Calculated properties

According to r2SCAN meta-GGA, a (010) slab of intermetallic IrCu2Al3 (space group #65) (6.3 Å thick film) (remark: doubtful: it includes the strain energy of another functional's geometry) has a γ_surf of 1.36 J/m2.

At the MS2 level, a (100) slab of Ga3P2As (space group #119) (7.8 Å thick film) (remark: doubtful: it includes the strain energy of another functional's geometry) shows a γ_surf of 0.80 J/m2.

At the vdW-DF-cx level, a (11-20) slab of nickel indium antimonide Ni4InSb (space group #187) (4.2 Å thick film) (remark: doubtful: it includes the strain energy of another functional's geometry) shows a γ_surf of 1.37 J/m2.

At the DFT (PBEsol) level, intermetallic PdNiIn3 (space group #156) shows a D(E) averaged from about 0.2 eV below to about 0.2 eV above E_F of 0.307 states/eV per atom, a shear modulus (VRH average) of 49.51 GPa, a Young's modulus (Voigt–Reuss–Hill average) of 129.1 GPa, a C11 of 166.7 GPa, a C12 of 86.29 GPa and a C13 of 66.72 GPa.

At the HSE06@PBE level, ordered W0.5Mo0.5Se2 (space group #51) shows a calculated maximum gap around the Fermi energy of 1.220 eV and a calculated energy gap between occupied and unoccupied states of 1.220 eV. In experiments on W0.5Mo0.5Se2 (monolayer, P63/mmc), the optical gap is 1.63 eV (monolayer, 12 K, photoluminescence).

According to PET-MAD-S 1.6+D3(BJ) (machine-learned potential), In3GaSb4 (space group P-43m) has a volume per atom of 32.9 Å3/atom.

At the HSE06 hybrid DFT level, a (11-20) slab of Al2NP (space group #156) (5.2 Å thick film) shows an ionization potential of 5.91 eV.

According to r2SCAN meta-GGA, a neutral aluminum-on-indium antisite (Al_{In}) in scandium indium aluminum antimonide Sc3InAl2Sb6 (space group #99) (48-atom host supercell, chemical potentials taken from the elemental phases) (remark: doubtful: it includes the strain energy of another functional's geometry) has a formation energy E_f of 0.00 eV.

According to SevenNet-0 (machine-learned potential), LuScTaNbO8 (space group P2) has a shear modulus (VRH average) of 55.76 GPa, a Young's modulus (Voigt–Reuss–Hill average) of 149.0 GPa, an ω_max(Γ) of the simulation cell of 778.1 cm^-1, an enthalpy of mixing ΔH_mix from the P2 end members Lu2TaNbO8 and Sc2TaNbO8 of 3.280 meV atom⁻¹, a Poisson's ratio (Voigt–Reuss–Hill average) of 0.336 and a longitudinal wave speed c_L in a polycrystal of 5.702 km s⁻¹.

At the DFT-LDA level, the (11-20) surface of MnSiSb2 (space group P3m1) (6.0 Å film) (remark: doubtful: it includes the strain energy of another functional's geometry) shows a γ_surf of 0.50 J/m2.

According to DFT (PBEsol), the yttrium scandium indium nitride YScInN3 (space group #12) has a lowest q = 0 optical phonon frequency ν_opt (minus sign if imaginary) of 119.6 cm^-1, a ⟨ε_∞⟩ of 9.494 and a zero-frequency electronic refractive index (directional average) of 3.081.

At the vdW-DF-cx level, a neutral germanium vacancy defect (Vac_{Ge}) (site 2 of 2) in YGe2NbO8 (space group #82) (24-atom host supercell, chemical potentials taken from the elemental phases) (remark: doubtful: it includes the strain energy of another functional's geometry) shows a formation energy E_f of 10.11 eV.

According to DFT (PBEsol), intermetallic MgCu2 (space group #141) has a volume per atom of 13.9 Å3/atom. Experimentally, MgCu2 (Fd-3m) has a volume of 14.42 Å³/atom (diffraction).

At the HSE06 hybrid DFT level, a (110) film of TiSnS4 (about 8 Å thick (on the ordered crystal's own axes)) shows an ionization potential of 6.59 eV.

At the DFT (PBE) level, Pd3Zn (space group P63/mmc) shows a unit-cell parameter a of 5.550 angstrom, a lattice parameter c of 4.502 angstrom, a calculated density of 10.64 g cm⁻³, a mean nearest-neighbour distance of 2.750 angstrom and a minimum distance between any two atoms of 2.749 angstrom.

According to DFT (PBE), a (110) slab of sphalerite-type CdTe (9.4 Å thick film) has a mean nearest-neighbour distance of 2.804 angstrom, an extent of the slab's atomic coordinates along the surface normal of 7.468 angstrom and a minimum distance between any two atoms of 2.798 angstrom.

According to HSE06 hybrid DFT, a two-dimensional (2D) nanosheet of orthorhombic GeS (3 layers thick) has an ionization potential of 5.43 eV. When GeS (orthorhombic layered, Pnma) is measured, the ionisation energy is 5.74 eV (XPS).

At the WC level, a (11-20) slab of Ti2CN (space group #166) (9.1 Å thick film) (remark: doubtful: it includes the strain energy of another functional's geometry) shows a γ_surf of 3.59 J/m2.

At the DFT (PBE) level, rocksalt TaC shows a volume per atom of 11.2 Å3/atom. In experiments on it, the volume is 11.04 Å³/atom (diffraction).

At the r2SCAN meta-GGA level, a (001) slab of fcc La (space group #225) (20.6 Å thick film) shows a D(E) averaged from about 0.2 eV below to about 0.2 eV above E_F of 1.664 states/eV per atom.

According to r2SCAN meta-GGA, a neutral Zn vacancy in K4ZnPAs (space group R3m) (28-atom cell, from the pure elements) has a formation energy E_f of 1.93 eV.

At the DFT-LDA level, neutral carbon in an interstitial position (C_{i}) in rutile-type SiO2 (24-atom supercell, O-rich conditions) (remark: doubtful: it includes the strain energy of another functional's geometry) shows a formation energy E_f of 9.07 eV.

At the DFT (PBEsol) level, the scandium aluminum indium oxide ScAlIn2O6 (space group #146) shows a ⟨ε_∞⟩ of 4.494, a zero-frequency electronic refractive index (directional average) of 2.120 and a birefringence Δn (n_e − n_o) of -0.080.

According to DFT (PBEsol), In2GaB3N3P3 (space group #157) (remark: doubtful: it includes the strain energy of another functional's geometry) has an enthalpy of mixing ΔH_mix from the P3m1 end members InBNP and GaBNP of -0.532 meV atom⁻¹.

At the AM05 level, a (001) thin film of titanium silicide TiSi (thickness of about 10 Å, with substitution of the outermost Si by Al) shows a magnetic moment per atom of 0.14 Bohr magnetons per atom.

At the DFT (PBEsol) level, a (11-20) slab of HgAs2O6 (space group #162) (5.0 Å thick film) (remark: doubtful: it includes the strain energy of another functional's geometry) shows a γ_surf of 0.68 J/m2.

According to r2SCAN meta-GGA, a neutral rhodium vacancy defect (Vac_{Rh}) in lanthanum lutetium rhodium boride LaLuRh6B4 (space group #191) (36-atom host supercell, chemical potentials taken from the elemental phases) has a formation energy E_f of 2.78 eV.

At the DFT (PBE) level, a neutral manganese vacancy defect (Vac_{Mn}) in a sheet of Mn2PAsS6 (30-atom host supercell) shows a vertical distance between the top and bottom atoms of 3.140 angstrom, an avg. 1NN radial relaxation around the defect (+ outward, − inward) of 0.247 angstrom and a largest displacement of a host atom of 0.345 angstrom.

At the HSE06@PBE level, a (010) slab of MgSiAs2 (space group #33) (4.2 Å thick film) shows a calculated smallest direct gap of 2.070 eV. As measured, bulk MgSiAs2 (I-42d) has an optical gap of 1.83 eV (at an unstated temperature).

At the DFT (PBE) level, a neutral tungsten vacancy defect (Vac_{W}) in ordered W0.4Mo0.6C (space group #187) (40-atom host supercell, chemical potentials taken from the elemental phases) shows a formation energy E_f of 5.77 eV.

At the DFT-LDA level, a (001) slab of gallium aluminum arsenide GaAl2As3 (space group #71) (11.2 Å thick film) shows a WF of 4.68 eV.

At the HSE06@PBE level, a (11-20) slab of Al2CO (space group #187) (5.1 Å thick film) shows a calculated smallest direct gap of 3.464 eV.